Computed values

Ni (nickel)
functional: rSCAN
volume: 10.5 Å³ per atom
expt.: volume = 10.94 Å³/atom (diffraction)

ReSrH₉ (space group P6₃/mmc)
functional: DFT (PBE)
volume: 9.3 Å³ per atom

Cu3In2AlO6 (space group C2/m)
functional: DFT (PBEsol)
volume: 12.3 Å³ per atom

Mo₅W (space group P4/mmm), -0.8% [001] uniaxial strain
functional: MACE-MPA-0 (machine-learned potential)
volume: 15.7 Å³ per atom